Simulation summary

Pt8W [I4/mmm, no. 139] by rev-vdW-DF2 → volume 15 Å³ per atom
NiAs-type MgSe by PET-OMat-S (machine-learned potential) → formation energy -1.2 eV per atom [experiment: MgSe (NaCl type (B1), Fm-3m): formation enthalpy = -272 kJ/mol (298 K)]
Y2NbVO8 [I-4] by DFT-r2SCAN → density 5.122 g/cm³, mean distance to the nearest neighbour 1.886 Å, lattice constant a 5.130 Å, lattice constant c 11.08 Å, mean distance from Nb to its 4 nearest neighbours 1.867 Å, mean distance from V to its 4 nearest neighbours 1.733 Å
2H-CSi, +1.5% biaxial strain in the (11-20) plane by Tersoff (force field) → volume 10 Å³ per atom [experiment: unstrained CSi (P63mc): volume = 10.34 Å³/atom (diffraction)]
CaLiP [P6_3/mmc, no. 194] by DFT-r2SCAN → density 2.244 g/cm³, mean distance to the nearest neighbour 2.657 Å, lattice constant a 4.245 Å, lattice constant c 7.397 Å, mean distance from the Li site to its 3 nearest neighbours 2.451 Å
Si3Y2 [Fdd2, no. 43], on the lattice of Sc2Si3 by TM → density of states within about 0.2 eV of the Fermi level 0.338 states/eV per atom
Sn2Ge3S2Se3 [R3m], at 2 GPa by DFT-r2SCAN → lowest optical phonon at the zone centre (negative if imaginary) 37.69 cm⁻¹
O4ScTa [I4_1/amd, no. 141] by DFT-HSE06 → formation energy -3.2 eV per atom
Au2SbSn [Pm, no. 6] by MACE-MPA-0 (machine-learned potential) → formation energy -0.1 eV per atom
AgBO2 [C2/m] by DFT-r2SCAN → hole mass (harmonic mean over directions) 1.972 m_e
ordered ZnSnP1.5Sb0.5 [C2, no. 5] by DFT-r2SCAN → formation energy -0.2 eV per atom
HgNa2Se2 [I4/mmm, no. 139], -0.8% biaxial strain in the (001) plane by evGW0@PBEsol → calculated band gap 2.7 eV